Relaxed structures from a DFT study of interstitial Mo in Sc2O3 (Ia-3)

They can include metastable forms and reference structures, such as a clean host or a free molecule. Learned potentials proposed many of the starting structures, and made any amorphous part.

A periodic cell (MoO48Sc32, charge +4, atomic moments summing to 1.9 μB), relaxed in r2SCAN with forces of up to 0.17 eV/Å left:
81
Lattice="0 0 -9.8336 0 9.8336 0 9.8336 0 0" pbc="T T T"
O 8.483 8.522 -8.979
O 3.521 1.303 -8.92
O 6.291 3.621 -8.934
O 1.388 6.226 -8.91
O 8.9 1.403 -8.561
O 0.944 3.537 -8.573
O 5.852 6.312 -8.575
O 3.976 8.455 -8.578
O 6.198 0.935 -8.508
O 3.629 3.983 -8.461
O 8.548 5.854 -8.463
O 1.282 8.887 -8.441
Sc 0.013 7.342 -7.761
Sc 4.905 2.46 -7.742
Sc 7.737 9.818 -7.678
Sc 2.799 0.026 -7.458
Sc 7.023 4.877 -7.473
Sc 2.113 4.932 -7.428
Sc 0.027 2.523 -7.092
Sc 4.852 7.338 -7.106
O 1.298 0.996 -6.387
O 3.607 5.871 -6.359
O 8.562 4.015 -6.32
O 6.176 9.068 -6.292
O 3.964 1.375 -6.194
O 5.853 3.519 -6.24
O 0.895 6.347 -6.2
O 8.704 8.501 -6.135
O 6.24 6.144 -5.97
O 8.4 1.319 -5.863
O 1.419 3.655 -5.9
O 3.453 8.528 -5.92
Sc 4.851 4.876 -4.973
Sc 0.32 9.782 -4.991
Sc 2.464 2.182 -4.941
Sc 7.381 3.003 -4.94
Sc 0.083 4.875 -4.91
Sc 2.466 6.98 -4.942
Sc 7.386 7.269 -4.943
Sc 4.611 9.78 -4.891
Mo 7.38 9.793 -4.945
O 6.364 1.318 -4.022
O 3.516 3.654 -3.984
O 1.473 8.525 -3.96
O 8.529 6.146 -3.909
O 0.967 1.377 -3.688
O 4.038 6.344 -3.681
O 6.063 8.499 -3.749
O 8.913 3.522 -3.64
O 6.202 4.016 -3.559
O 8.585 9.078 -3.597
O 3.633 0.994 -3.497
O 1.327 5.869 -3.523
Sc 4.908 2.52 -2.792
Sc 0.084 7.332 -2.774
Sc 2.821 4.93 -2.455
Sc 2.13 0.027 -2.426
Sc 7.742 4.877 -2.407
Sc 7.034 9.82 -2.207
Sc 0.027 2.462 -2.138
Sc 4.925 7.345 -2.127
O 8.569 0.938 -1.372
O 1.304 3.984 -1.422
O 6.217 5.854 -1.418
O 3.652 8.888 -1.448
O 5.871 1.407 -1.32
O 3.992 3.537 -1.309
O 8.916 6.308 -1.304
O 0.961 8.453 -1.304
O 1.413 1.301 -0.965
O 3.548 6.226 -0.976
O 8.473 3.621 -0.948
O 6.285 8.524 -0.906
Sc 0.072 0.018 -0.024
Sc 4.86 0.018 -0.028
Sc 7.384 2.16 -0.023
Sc 2.465 2.829 -0.026
Sc 0.022 4.922 -0.029
Sc 4.91 4.925 -0.016
Sc 7.383 6.985 -0.025
Sc 2.47 7.716 -0.026

A periodic cell (MoO48Sc32, charge +6), relaxed in r2SCAN with forces of up to 0.18 eV/Å left:
81
Lattice="0 0 -9.8336 0 9.8336 0 9.8336 0 0" pbc="T T T"
O 6.289 3.68 -8.957
O 3.508 1.31 -8.909
O 1.434 6.194 -8.858
O 8.129 8.528 -8.699
O 8.859 1.43 -8.556
O 3.88 8.454 -8.603
O 6.149 1.037 -8.454
O 0.957 3.51 -8.53
O 3.643 4.03 -8.475
O 6.048 6.616 -8.527
O 1.235 8.954 -8.46
O 8.528 6.049 -8.134
Sc 4.831 2.486 -7.738
Sc 0.375 7.37 -7.639
Sc 2.777 0.076 -7.403
Sc 7.639 0.374 -7.377
Sc 7.11 4.54 -7.372
Mo 7.375 7.376 -7.368
Sc 2.138 4.838 -7.347
Sc 4.54 7.377 -7.111
Sc 0.084 2.428 -7.013
O 6.217 8.703 -6.618
O 1.273 0.885 -6.274
O 8.601 3.879 -6.297
O 3.68 5.793 -6.289
O 3.959 1.404 -6.219
O 5.889 3.484 -6.194
O 8.704 8.129 -6.218
O 1.036 6.295 -6.147
O 6.619 6.218 -6.046
O 3.483 8.555 -5.891
O 8.461 1.234 -5.792
O 1.407 3.604 -5.84
Sc 4.826 0.045 -4.887
Sc 2.452 2.099 -4.904
Sc 4.887 4.825 -4.871
Sc 0.045 4.869 -4.87
Sc 0.046 0.028 -4.824
Sc 7.402 2.777 -4.841
Sc 2.486 7.012 -4.831
Sc 7.379 7.637 -4.541
O 6.274 1.273 -4.03
O 3.537 3.617 -3.99
O 1.406 8.53 -3.957
O 8.453 6.146 -3.878
O 5.795 8.46 -3.681
O 0.927 1.378 -3.617
O 8.909 3.505 -3.605
O 4.028 6.274 -3.643
O 3.619 0.927 -3.537
O 6.218 3.958 -3.511
O 1.31 5.838 -3.508
O 8.556 8.858 -3.485
Sc 4.904 2.451 -2.815
Sc 0.076 7.346 -2.777
Sc 2.101 0.012 -2.451
Sc 7.013 0.084 -2.487
Sc 2.816 4.903 -2.464
Sc 7.736 4.831 -2.428
Sc 0.012 2.463 -2.1
Sc 4.841 7.402 -2.14
O 8.531 0.957 -1.404
O 1.298 3.988 -1.379
O 6.193 5.889 -1.43
O 3.608 8.91 -1.409
O 5.841 1.409 -1.311
O 3.989 3.537 -1.298
O 0.888 8.474 -1.273
O 8.957 6.288 -1.233
O 3.511 6.219 -0.958
O 6.297 8.601 -1.036
O 1.379 1.297 -0.926
O 8.476 3.643 -0.886
Sc 7.372 7.108 -0.375
Sc 7.347 2.139 -0.076
Sc 4.87 4.886 -0.09
Sc 2.431 7.737 -0.085
Sc 4.87 0.047 -0.046
Sc 0.029 0.088 -0.045
Sc 2.464 2.814 -0.012
Sc 0.091 4.869 -0.028

A periodic cell (MoO48Sc32, charge +5, atomic moments summing to 0.9 μB), relaxed in r2SCAN with forces of up to 0.19 eV/Å left:
81
Lattice="0 0 -9.8336 0 9.8336 0 9.8336 0 0" pbc="T T T"
Sc 7.37 2.095 -9.765
Sc 4.938 4.939 -9.758
Sc 9.747 4.954 -9.825
Sc 7.356 7.021 -9.823
Sc 2.46 7.688 -9.774
Sc 4.934 9.795 -9.803
Sc 9.804 9.767 -9.803
Sc 2.388 2.73 -9.492
O 6.294 3.616 -8.883
O 1.343 6.195 -8.937
O 8.438 8.546 -8.912
O 3.499 1.241 -8.827
O 8.922 1.368 -8.559
O 0.847 3.562 -8.558
O 8.519 5.845 -8.461
O 5.819 6.288 -8.541
O 3.973 8.42 -8.533
O 6.201 0.925 -8.44
O 3.604 3.947 -8.425
O 1.284 8.879 -8.433
Sc 4.96 2.438 -7.716
Sc 9.799 7.37 -7.741
Sc 7.005 4.925 -7.372
Sc 2.073 4.996 -7.395
Sc 2.806 9.761 -7.362
Sc 7.71 9.828 -7.387
Sc 9.754 2.483 -7.041
Sc 4.912 7.383 -7.017
O 1.277 0.975 -6.33
O 8.512 3.994 -6.317
O 3.595 5.876 -6.325
O 6.196 8.907 -6.3
O 4.033 1.361 -6.197
O 5.792 3.553 -6.199
O 0.904 6.334 -6.224
O 8.891 8.463 -6.216
O 8.418 1.304 -5.875
O 1.379 3.679 -5.931
O 6.275 6.208 -5.847
O 3.536 8.56 -5.821
Sc 2.489 2.19 -5.26
Sc 7.343 2.826 -4.991
Sc 4.908 4.989 -4.954
Sc 9.778 4.958 -4.954
Sc 2.419 7.067 -4.985
Sc 9.774 9.811 -5.006
Sc 7.355 7.732 -4.933
Sc 4.97 9.796 -4.938
O 6.349 1.269 -3.966
O 8.411 6.231 -3.996
O 1.361 8.615 -4.024
O 3.306 3.631 -3.828
O 8.794 3.542 -3.663
O 1.098 1.771 -3.622
O 6.151 4.035 -3.553
O 3.927 6.364 -3.647
O 5.855 8.428 -3.617
O 8.543 8.943 -3.561
O 1.22 5.952 -3.546
O 3.607 1.101 -3.347
Sc 5.235 2.441 -2.786
Sc 9.745 7.41 -2.817
Mo 2.434 2.465 -2.468
Sc 7.681 4.987 -2.487
Sc 2.706 5.241 -2.489
Sc 2.173 9.52 -2.434
Sc 7.035 9.764 -2.437
Sc 9.476 2.482 -2.137
Sc 4.968 7.345 -2.103
O 1.269 3.83 -1.576
O 8.56 0.887 -1.371
O 6.172 5.81 -1.364
O 3.659 8.806 -1.381
O 5.916 1.38 -1.261
O 3.772 3.159 -1.307
O 8.857 6.325 -1.305
O 0.952 8.394 -1.276
O 1.566 1.3 -1.1
O 8.363 3.651 -0.953
O 3.521 6.142 -0.9
O 6.302 8.523 -0.928

A periodic cell (MoO48Sc32, charge +6), relaxed in HSE06 with forces of up to 0.30 eV/Å left:
81
Lattice="0 0 -9.8336 0 9.8336 0 9.8336 0 0" pbc="T T T"
Sc 7.329 6.97 -9.817
O 6.304 3.643 -8.881
O 1.381 6.206 -8.854
O 3.119 1.321 -8.804
O 8.4 8.468 -8.842
Mo 1.17 1.172 -8.667
O 9.131 1.236 -8.617
O 1.223 9.132 -8.601
O 6.208 0.986 -8.457
O 1.035 3.118 -8.518
O 3.635 4 -8.496
O 5.862 6.319 -8.532
O 3.951 8.471 -8.514
O 8.559 5.79 -8.445
Sc 4.958 2.524 -7.667
Sc 9.761 7.259 -7.668
Sc 6.994 4.941 -7.361
Sc 2.174 4.958 -7.315
Sc 7.682 9.78 -7.323
Sc 3.053 9.674 -7.158
Sc 4.973 7.329 -6.996
Sc 9.675 2.679 -6.789
O 1.324 1.034 -6.721
O 3.636 5.842 -6.306
O 6.222 8.893 -6.3
O 4 1.344 -6.204
O 5.842 3.533 -6.205
O 8.476 4.092 -6.216
O 0.959 6.303 -6.197
O 8.906 8.46 -6.187
O 8.472 1.326 -5.889
O 1.343 3.634 -5.84
O 6.308 6.216 -5.847
O 3.624 8.474 -5.745
Sc 2.524 2.173 -4.882
Sc 7.329 2.844 -4.867
Sc 4.939 4.938 -4.899
Sc -0.001 4.974 -4.857
Sc 2.478 6.992 -4.898
Sc 7.371 7.703 -4.901
Sc 4.982 9.832 -4.865
Sc 9.753 9.803 -4.836
O 6.32 1.307 -3.978
O 3.533 3.634 -3.998
O 8.45 6.222 -3.951
O 1.395 8.558 -4.048
O 0.986 1.38 -3.633
O 8.894 3.538 -3.618
O 3.994 6.309 -3.623
O 5.889 8.449 -3.617
O 3.643 0.958 -3.536
O 6.217 3.993 -3.531
O 1.308 5.861 -3.519
O 8.569 8.913 -3.473
Sc 0.023 7.328 -2.87
Sc 4.941 2.479 -2.848
Sc 2.172 9.76 -2.579
Sc 6.97 0.021 -2.511
Sc 7.704 4.938 -2.469
Sc 2.845 4.973 -2.511
Sc 9.782 2.516 -2.159
Sc 4.938 7.37 -2.136
O 8.469 0.997 -1.441
O 4.094 3.624 -1.366
O 1.328 3.95 -1.369
O 6.223 5.888 -1.389
O 0.997 8.399 -1.371
O 3.653 8.906 -1.378
O 5.791 1.395 -1.283
O 8.914 6.366 -1.271
O 8.461 3.651 -0.934
O 3.539 6.221 -0.945
O 6.366 8.568 -0.926
O 1.239 1.222 -0.708
Sc 9.393 9.393 -0.445
Sc 2.682 3.051 -0.166
Sc 7.259 2.17 -0.079
Sc 9.805 5.003 -0.088
Sc 2.516 7.68 -0.059
Sc 4.974 4.981 -0.007
Sc 5.005 9.754 -0.035

A periodic cell (MoO48Sc32, charge +5, net moment 1 μB), relaxed in HSE06:
81
Lattice="0 0 -9.8336 0 9.8336 0 9.8336 0 0" pbc="T T T"
Sc 7.333 6.967 -9.821
O 6.31 3.631 -8.886
O 1.385 6.197 -8.864
O 3.26 1.307 -8.848
O 8.373 8.458 -8.836
Mo 1.174 1.217 -8.663
O 9.066 1.277 -8.593
O 1.256 9.059 -8.57
O 6.208 0.972 -8.454
O 0.999 3.223 -8.534
O 3.649 4.019 -8.484
O 5.871 6.307 -8.53
O 3.993 8.434 -8.531
O 8.565 5.794 -8.438
Sc 4.942 2.497 -7.686
Sc 9.791 7.292 -7.682
Sc 6.99 4.934 -7.366
Sc 2.153 4.946 -7.326
Sc 7.695 9.796 -7.331
Sc 3.052 9.663 -7.241
Sc 4.97 7.324 -6.996
O 1.339 1.079 -6.757
Sc 9.642 2.697 -6.828
O 3.628 5.835 -6.304
O 6.224 8.892 -6.3
O 3.989 1.338 -6.204
O 5.833 3.524 -6.206
O 8.462 4.101 -6.203
O 0.953 6.303 -6.199
O 8.911 8.467 -6.192
O 8.476 1.335 -5.874
O 1.326 3.632 -5.839
O 6.306 6.21 -5.846
O 3.608 8.48 -5.78
Sc 2.519 2.166 -4.895
Sc 7.322 2.842 -4.866
Sc 4.933 4.933 -4.903
Sc 9.831 4.975 -4.855
Sc 2.477 6.997 -4.908
Sc 7.367 7.706 -4.905
Sc 4.968 9.828 -4.877
Sc 9.747 9.803 -4.839
O 6.314 1.302 -3.977
O 3.528 3.628 -3.999
O 1.393 8.559 -4.044
O 8.444 6.221 -3.948
O 0.981 1.378 -3.635
O 8.893 3.535 -3.611
O 3.988 6.309 -3.626
O 5.88 8.446 -3.62
O 3.637 0.954 -3.536
O 6.212 3.988 -3.527
O 1.305 5.868 -3.518
O 8.556 8.909 -3.498
Sc 0.011 7.332 -2.858
Sc 4.939 2.471 -2.838
Sc 2.161 9.763 -2.574
Sc 6.972 0.011 -2.497
Sc 7.708 4.934 -2.461
Sc 2.842 4.968 -2.502
Sc 9.79 2.511 -2.151
Sc 4.932 7.375 -2.127
O 8.495 0.967 -1.439
O 4.092 3.62 -1.357
O 1.335 3.941 -1.38
O 6.222 5.886 -1.394
O 0.975 8.413 -1.37
O 3.635 8.906 -1.386
O 5.818 1.399 -1.284
O 8.918 6.339 -1.268
O 8.462 3.636 -0.939
O 3.535 6.223 -0.943
O 6.342 8.564 -0.926
O 1.272 1.244 -0.686
Sc 9.44 9.427 -0.347
Sc 7.298 2.15 -0.052
Sc 2.693 3.047 -0.129
Sc 9.813 4.965 -0.059
Sc 4.979 4.981 -0.009
Sc 2.499 7.701 -0.042
Sc 4.968 9.787 -0.033

A periodic cell (MoO48Sc32, charge +4, net moment 2 μB), relaxed in HSE06 with forces of up to 0.17 eV/Å left:
81
Lattice="0 0 -9.8336 0 9.8336 0 9.8336 0 0" pbc="T T T"
Sc 7.344 6.979 -9.828
O 6.305 3.626 -8.889
O 1.389 6.199 -8.872
O 8.396 8.489 -8.868
O 3.26 1.287 -8.831
Mo 1.172 1.229 -8.629
O 9.063 1.322 -8.582
O 6.205 0.967 -8.453
O 0.966 3.32 -8.539
O 3.636 3.998 -8.492
O 5.872 6.299 -8.535
O 4.005 8.426 -8.52
O 1.285 9.014 -8.534
O 8.559 5.818 -8.437
Sc 4.923 2.487 -7.694
Sc 9.811 7.323 -7.697
Sc 6.996 4.929 -7.373
Sc 2.141 4.936 -7.345
Sc 7.705 9.805 -7.343
Sc 3.026 9.643 -7.229
Sc 4.975 7.318 -6.998
Sc 9.675 2.691 -6.829
O 1.328 1.024 -6.65
O 3.629 5.83 -6.311
O 6.231 8.892 -6.302
O 3.996 1.326 -6.202
O 5.833 3.519 -6.211
O 8.471 4.092 -6.209
O 0.951 6.311 -6.204
O 8.906 8.465 -6.203
O 8.464 1.337 -5.877
O 1.336 3.644 -5.83
O 6.311 6.205 -5.848
O 3.623 8.471 -5.773
Sc 2.507 2.146 -4.914
Sc 7.327 2.837 -4.868
Sc 4.927 4.924 -4.912
Sc 9.832 4.976 -4.858
Sc 2.474 7 -4.91
Sc 7.376 7.713 -4.908
Sc 4.969 9.828 -4.874
Sc 9.784 9.811 -4.878
O 6.311 1.3 -3.969
O 3.527 3.624 -4.004
O 8.444 6.221 -3.952
O 1.4 8.565 -4.033
O 0.97 1.389 -3.651
O 8.893 3.536 -3.612
O 3.988 6.305 -3.629
O 5.884 8.443 -3.619
O 3.634 0.949 -3.533
O 6.208 3.984 -3.526
O 1.306 5.875 -3.528
O 8.563 8.916 -3.516
Sc 0.009 7.342 -2.86
Sc 4.928 2.467 -2.833
Sc 6.981 0.006 -2.488
Sc 7.714 4.931 -2.457
Sc 2.837 4.963 -2.504
Sc 2.145 9.8 -2.531
Sc 9.806 2.497 -2.135
Sc 4.93 7.375 -2.121
O 8.491 0.958 -1.432
O 1.319 3.979 -1.403
O 6.218 5.878 -1.391
O 0.981 8.385 -1.369
O 3.631 8.908 -1.381
O 5.817 1.397 -1.28
O 4.057 3.603 -1.35
O 8.911 6.33 -1.276
O 8.456 3.631 -0.937
O 3.538 6.22 -0.946
O 6.322 8.559 -0.926
O 1.299 1.258 -0.783
Sc 9.531 9.482 -0.333
Sc 2.613 3.021 -0.138
Sc 7.309 2.143 -0.045
Sc 4.964 4.963 -0.01
Sc 9.812 4.951 -0.038
Sc 2.496 7.706 -0.028
Sc 4.948 9.795 -0.026

A periodic cell (MoO48Sc32, charge +3, net moment 3 μB), relaxed in HSE06:
81
Lattice="0 0 -9.8336 0 9.8336 0 9.8336 0 0" pbc="T T T"
O 3.347 1.287 -8.861
O 6.309 3.626 -8.892
O 1.391 6.199 -8.877
O 8.398 8.488 -8.878
Mo 1.232 1.232 -8.608
O 8.999 1.319 -8.555
O 0.978 3.346 -8.552
O 3.638 3.997 -8.5
O 5.875 6.302 -8.537
O 3.995 8.427 -8.516
O 1.285 8.998 -8.519
O 6.199 0.962 -8.449
O 8.561 5.822 -8.44
Sc 4.921 2.484 -7.708
Sc 9.818 7.336 -7.709
Sc 2.131 4.92 -7.355
Sc 7.005 4.925 -7.373
Sc 7.715 9.818 -7.352
Sc 3.002 9.681 -7.229
Sc 4.968 7.328 -7.002
Sc 9.682 2.611 -6.838
O 1.288 0.978 -6.494
O 3.625 5.833 -6.317
O 6.225 8.893 -6.302
O 3.998 1.339 -6.202
O 5.833 3.523 -6.214
O 8.482 4.061 -6.229
O 0.948 6.309 -6.213
O 8.906 8.461 -6.213
O 6.312 6.205 -5.852
O 8.429 1.323 -5.846
O 1.34 3.638 -5.842
O 3.611 8.481 -5.778
Sc 2.484 2.13 -4.919
Sc 7.329 2.837 -4.872
Sc 4.922 4.921 -4.918
Sc 9.83 4.962 -4.876
Sc 2.467 7.004 -4.914
Sc 7.38 7.722 -4.913
Sc 4.963 9.828 -4.877
Sc 9.812 9.82 -4.903
O 6.302 1.301 -3.965
O 3.523 3.625 -4.007
O 8.444 6.219 -3.962
O 1.4 8.559 -4.017
O 0.962 1.391 -3.64
O 8.894 3.537 -3.615
O 3.988 6.311 -3.633
O 5.878 8.444 -3.62
O 3.627 0.947 -3.53
O 6.206 3.987 -3.528
O 1.302 5.874 -3.538
O 8.557 8.911 -3.524
Sc 0.005 7.351 -2.856
Sc 4.926 2.466 -2.835
Sc 6.984 0.005 -2.487
Sc 7.723 4.926 -2.459
Sc 2.838 4.966 -2.511
Sc 2.131 9.817 -2.504
Sc 9.819 2.487 -2.125
Sc 4.927 7.38 -2.117
O 8.489 0.961 -1.441
O 4.062 3.61 -1.358
O 1.324 3.994 -1.411
O 6.22 5.877 -1.396
O 0.962 8.398 -1.351
O 3.627 8.905 -1.379
O 5.823 1.4 -1.279
O 8.911 6.315 -1.283
O 8.461 3.626 -0.934
O 3.538 6.224 -0.946
O 6.316 8.556 -0.928
O 1.321 1.284 -0.841
Sc 9.545 9.545 -0.294
Sc 2.611 3.001 -0.158
Sc 7.336 2.13 -0.022
Sc 9.821 4.936 -0.028
Sc 4.964 4.963 -0.01
Sc 7.352 6.982 -0.001
Sc 2.488 7.714 -0.021
Sc 4.937 9.81 -0.019

A periodic cell (MoO48Sc32, charge +2, net moment 2 μB), relaxed in HSE06:
81
Lattice="0 0 -9.8336 0 9.8336 0 9.8336 0 0" pbc="T T T"
O 3.539 1.292 -8.907
O 6.294 3.61 -8.929
O 1.448 6.191 -8.9
O 8.425 8.51 -8.837
O 8.902 1.41 -8.553
O 3.958 8.441 -8.553
O 0.958 3.523 -8.545
O 3.645 3.984 -8.461
O 5.945 6.359 -8.546
O 1.315 8.915 -8.477
O 6.208 0.953 -8.449
O 8.554 5.933 -8.426
Sc 4.901 2.449 -7.742
Sc 0.223 7.369 -7.747
Sc 2.809 0.032 -7.391
Sc 7.729 0.148 -7.374
Sc 7.039 4.751 -7.39
Sc 2.127 4.868 -7.373
Mo 7.385 7.367 -7.382
Sc 0.035 2.452 -7.022
Sc 4.713 7.364 -7.017
O 1.29 0.916 -6.303
O 8.561 3.947 -6.315
O 3.62 5.818 -6.287
O 6.215 8.8 -6.338
O 3.978 1.377 -6.219
O 5.867 3.49 -6.21
O 0.977 6.292 -6.211
O 8.825 8.375 -6.217
O 1.397 3.608 -5.857
O 6.344 6.223 -5.927
O 3.488 8.542 -5.864
O 8.476 1.289 -5.836
Sc 4.902 0.005 -4.92
Sc 2.465 2.093 -4.916
Sc 7.389 2.79 -4.904
Sc 0.011 4.901 -4.925
Sc 4.926 4.886 -4.916
Sc 2.456 7 -4.883
Sc 0.013 9.827 -4.905
Sc 7.358 7.718 -4.698
O 6.303 1.279 -3.997
O 3.548 3.617 -3.989
O 8.447 6.188 -3.96
O 1.389 8.526 -3.978
O 0.94 1.365 -3.632
O 8.91 3.513 -3.632
O 3.999 6.291 -3.636
O 5.83 8.471 -3.604
O 3.631 0.927 -3.545
O 6.223 3.961 -3.543
O 1.304 5.839 -3.536
O 8.55 8.881 -3.493
Sc 4.918 2.451 -2.822
Sc 0.045 7.358 -2.813
Sc 7.019 0.04 -2.452
Sc 2.826 4.902 -2.465
Sc 7.751 4.86 -2.478
Sc 2.109 9.832 -2.466
Sc 0.017 2.448 -2.108
Sc 4.89 7.376 -2.117
O 8.546 0.939 -1.388
O 1.304 3.973 -1.385
O 6.219 5.852 -1.437
O 3.631 8.895 -1.394
O 5.859 1.387 -1.298
O 3.996 3.536 -1.298
O 8.94 6.263 -1.326
O 0.937 8.442 -1.294
O 3.547 6.206 -0.952
O 6.323 8.545 -0.97
O 1.388 1.282 -0.941
O 8.467 3.621 -0.933
Sc 7.411 7.015 -0.233
Sc 0.009 0.013 -0.015
Sc 7.38 2.109 -0.026
Sc 2.471 2.806 -0.015
Sc 0.033 4.895 -0.01
Sc 4.922 4.906 -0.024
Sc 2.48 7.733 -0.048
Sc 4.924 9.832 -0.006

A periodic cell (MoO48Sc32, charge +1, net moment 1 μB), relaxed in HSE06:
81
Lattice="0 0 -9.8336 0 9.8336 0 9.8336 0 0" pbc="T T T"
Sc 9.832 0.011 -9.832
Sc 0.011 4.917 -9.832
O 3.527 1.295 -8.9
O 6.279 3.6 -8.923
O 1.429 6.202 -8.895
O 8.444 8.537 -8.846
O 8.896 1.428 -8.546
O 0.946 3.534 -8.537
O 3.629 3.984 -8.451
O 5.903 6.305 -8.537
O 3.96 8.445 -8.55
O 1.315 8.922 -8.47
O 6.199 0.955 -8.447
O 8.537 5.902 -8.443
Sc 4.888 2.448 -7.737
Sc 0.152 7.385 -7.731
Sc 2.804 0.023 -7.38
Sc 7.731 0.151 -7.364
Sc 7.018 4.763 -7.386
Sc 2.112 4.891 -7.369
Mo 7.375 7.374 -7.374
Sc 0.028 2.466 -7.011
Sc 4.764 7.363 -7.018
O 1.287 0.931 -6.298
O 8.55 3.959 -6.302
O 3.601 5.826 -6.279
O 6.212 8.846 -6.306
O 3.97 1.38 -6.212
O 5.854 3.486 -6.202
O 0.956 6.303 -6.199
O 8.847 8.444 -6.212
O 6.306 6.212 -5.903
O 3.487 8.546 -5.855
O 8.471 1.314 -5.826
O 1.389 3.62 -5.849
Sc 2.458 2.099 -4.91
Sc 7.38 2.804 -4.893
Sc -0.001 4.916 -4.916
Sc 4.917 4.904 -4.917
Sc 2.449 7.01 -4.888
Sc 4.904 9.831 -4.917
Sc 9.833 9.832 -4.903
Sc 7.364 7.731 -4.765
O 6.299 1.286 -3.984
O 3.536 3.622 -3.981
O 8.447 6.199 -3.959
O 1.382 8.537 -3.97
O 0.935 1.38 -3.622
O 8.901 3.525 -3.621
O 3.985 6.298 -3.629
O 5.827 8.47 -3.601
O 3.623 0.934 -3.535
O 6.212 3.97 -3.534
O 1.296 5.849 -3.526
O 8.547 8.894 -3.487
Sc 4.911 2.457 -2.817
Sc 0.024 7.369 -2.804
Sc 2.099 0.005 -2.458
Sc 2.816 4.909 -2.458
Sc 7.738 4.887 -2.466
Sc 7.011 0.027 -2.449
Sc 0.005 2.458 -2.099
Sc 4.892 7.38 -2.111
O 8.538 0.945 -1.381
O 1.293 3.981 -1.38
O 6.203 5.854 -1.429
O 3.62 8.9 -1.389
O 5.849 1.389 -1.295
O 3.981 3.535 -1.293
O 8.922 6.278 -1.315
O 0.931 8.45 -1.287
O 6.303 8.549 -0.956
O 1.38 1.292 -0.935
O 8.451 3.628 -0.931
O 3.534 6.211 -0.945
Sc 7.386 7.018 -0.151
Sc 7.37 2.11 -0.023
Sc 2.458 2.816 -0.005
Sc 4.917 4.917 -0.011
Sc 2.467 7.737 -0.028
Sc 4.917 9.832 0.001

A periodic cell (MoO48Sc32), relaxed in HSE06 with forces of up to 0.13 eV/Å left:
81
Lattice="0 0 -9.8336 0 9.8336 0 9.8336 0 0" pbc="T T T"
Sc 4.926 4.915 -9.831
Sc 9.831 4.926 -9.831
Sc 0.001 9.831 -9.824
Sc 4.926 9.822 -9.823
O 3.527 1.295 -8.898
O 6.289 3.597 -8.919
O 1.423 6.196 -8.895
O 8.486 8.529 -8.87
O 8.895 1.421 -8.552
O 3.949 8.452 -8.556
O 6.193 0.966 -8.453
O 0.944 3.529 -8.54
O 8.529 5.88 -8.484
O 5.88 6.263 -8.53
O 1.318 8.919 -8.46
O 3.627 3.978 -8.449
Sc 4.899 2.455 -7.737
Sc 0.112 7.36 -7.716
Sc 2.803 0.02 -7.38
Sc 7.716 0.109 -7.388
Sc 7.033 4.803 -7.361
Sc 2.113 4.894 -7.369
Mo 7.372 7.378 -7.377
Sc 0.018 2.46 -7.013
Sc 4.804 7.388 -7.033
O 1.288 0.936 -6.3
O 8.557 3.947 -6.296
O 3.598 5.829 -6.289
O 6.219 8.869 -6.263
O 3.972 1.385 -6.209
O 5.854 3.492 -6.196
O 0.968 6.296 -6.192
O 8.869 8.484 -6.22
O 1.389 3.619 -5.851
O 6.265 6.22 -5.881
O 3.493 8.552 -5.854
O 8.46 1.317 -5.83
Sc 2.46 2.099 -4.911
Sc 7.38 2.803 -4.896
Sc 4.918 4.918 -4.926
Sc 9.822 4.926 -4.927
Sc 2.456 7.012 -4.898
Sc 4.918 9.823 -4.915
Sc 9.823 9.831 -4.918
Sc 7.389 7.715 -4.804
O 6.301 1.288 -3.978
O 3.531 3.623 -3.979
O 1.387 8.54 -3.972
O 8.454 6.192 -3.947
O 0.937 1.385 -3.623
O 8.899 3.526 -3.62
O 3.979 6.299 -3.628
O 5.831 8.46 -3.597
O 3.623 0.937 -3.53
O 6.209 3.972 -3.529
O 1.296 5.85 -3.527
O 8.553 8.895 -3.492
Sc 4.912 2.459 -2.816
Sc 0.02 7.369 -2.803
Sc 2.1 0.004 -2.46
Sc 7.013 0.017 -2.455
Sc 2.816 4.91 -2.456
Sc 7.736 4.898 -2.46
Sc 0.004 2.456 -2.099
Sc 4.895 7.379 -2.113
O 8.54 0.943 -1.386
O 1.292 3.978 -1.385
O 6.196 5.853 -1.422
O 3.619 8.898 -1.389
O 5.85 1.389 -1.296
O 3.979 3.529 -1.293
O 8.918 6.289 -1.318
O 0.937 8.448 -1.288
O 6.296 8.556 -0.968
O 1.386 1.292 -0.937
O 8.449 3.627 -0.937
O 3.529 6.208 -0.943
Sc 7.361 7.033 -0.11
Sc 7.37 2.112 -0.02
Sc 2.457 2.816 -0.004
Sc 2.461 7.736 -0.018
